When GeO2 (P42/mnm) is measured, the static permittivity is 14.5 (single crystal, in the basal plane, infrared reflectance). r²SCAN predicts that rutile germanium oxide has a mean static permittivity of 12.4, a mean polar phonon of 87 meV and a mean phonon of 57 meV.
r²SCAN gives rhombohedral Bi2Li4Sr [R-3m] (T/K = 300) a frequency below which heat is carried in 100 nm grains (50%) of 45 cm-1 and a frequency below which heat is carried in 100 nm grains (90%) of 78 cm-1.
r²SCAN gives AgCuAl2O4 [P-6m2] a powder d of 1.40 pm/V, a largest d with pump and harmonic polarised alike of 2.02 pm/V and a Miller ratio of 0.018 pm/V.
r²SCAN+SOC gives orthorhombic BaCu2P4 [Fddd] (remark: The undoped crystal's own electrons and holes change the coefficient by 10 μV/K or more up to 10²¹ per cm³ at 300 K, up to 10²¹ at 600 K and up to 10²¹ at 900 K, and the second set's often at heavier doping and lower temperature too. Those values, of which some even have their sign reversed, hang on the overlap, and on giving electrons and holes the same relaxation time. r2SCAN can close a real gap. HSE06 gives these bands no gap) a undoped Seebeck coefficient with scattering by density of states (300 K) of -13 μV/K, a undoped Seebeck coefficient with scattering by density of states (600 K) of -18 μV/K and a undoped Seebeck coefficient with scattering by density of states (900 K) of -21 μV/K.
r²SCAN+rVV10 gives hexagonal CuLa3Se7Si [P6_3] a nearest neighbours (Si–Se) of 2.25 Å, a nearest neighbours (Cu–Se) of 2.37 Å and a nearest neighbours (La–Se) of 2.98 Å.
r²SCAN+U and HSE06 gives Cr2Mn3O12Si3 garnet a strongest infrared line of 831 cm-1, a strongest infrared line's intensity of 4856 km/mol, a total infrared intensity of 15936 km/mol and a highest polar longitudinal frequency of 1002 cm-1.
r²SCAN gives RbNdO2 [R-3m] (at 300 K) a lattice thermal conductivity within one 100 nm grain (a) of 5.5 W/(m K), a lattice thermal conductivity within one 100 nm grain (b) of 5.5 W/(m K) and a lattice thermal conductivity within one 100 nm grain (c) of 2.2 W/(m K).
r²SCAN+rVV10 predicts that cubic Mg3Se4Zn [P-43m] (T/K = 600) has a cubic forces at classical thermal displacements percent of harmonic of 30, a four phonon percent of heat carrying phonons scattering of 27 and a tunnelling percent of conductivity of 3.
r²SCAN gives cubic boron arsenide [F-43m] (T/K = 300) a frequency below which heat is carried (50%) of 185 cm-1 and a frequency below which heat is carried (90%) of 250 cm-1.
r²SCAN predicts that otavite (cadmium carbonate) [R-3c] has an isochoric specific heat at 298 K of 0.464 J/(g K).
r²SCAN+rVV10 predicts that rhombohedral zinc phosphorus triselenide [R-3] (T/K = 300) has a lattice thermal conductivity of 1.1 W/(m K), an isotopically pure lattice thermal conductivity of 1.1 W/(m K), a lattice thermal conductivity in 100 nm grains of 0.85 W/(m K), a lattice thermal diffusivity of 0.63 mm²/s, an isochoric heat capacity of 1.67 MJ/(m³ K) and a heat capacity weighted anharmonic linewidth percent of frequency of 6.6.
r²SCAN gives orthorhombic HoPS [Pnma] a vibrational free energy (50 K) of 39 meV/atom, a vibrational free energy (100 K) of 37 meV/atom, a vibrational free energy (200 K) of 22 meV/atom, a vibrational free energy (298 K) of -3 meV/atom, a vibrational free energy (600 K) of -122 meV/atom and a vibrational free energy (1000 K) of -337 meV/atom.
r²SCAN predicts that monoclinic Nb2O6Sc [P2_1/c] (remark: has imaginary modes; without LO-TO splitting) has a top optical phonon of 727 cm⁻¹.
r²SCAN predicts that monoclinic MgO4Zn3 [Cm] has an electronic permittivity of 3.81, an ionic permittivity of 4.20, a refractive index of 1.95, a birefringence of 0.017, a reflectance below the gap of 0.104 and an electronic polarisability of 10.9 Å³ per formula unit.
r²SCAN+rVV10 gives monoclinic AuCsPS2Se [C2/m] (T/K = 600) a lattice thermal conductivity within one 100 nm grain (a) of 0.45 W/(m K), a lattice thermal conductivity within one 100 nm grain (b) of 0.43 W/(m K) and a lattice thermal conductivity within one 100 nm grain (c) of 0.83 W/(m K).
r²SCAN gives Ca2MgPt2 [Immm] a rms displacement at 298 K (Ca, a) of 0.102 Å, a rms displacement at 298 K (Ca, b) of 0.098 Å, a rms displacement at 298 K (Ca, c) of 0.092 Å, a rms displacement at 298 K (Mg, a) of 0.090 Å, a rms displacement at 298 K (Mg, b) of 0.092 Å and a rms displacement at 298 K (Mg, c) of 0.116 Å.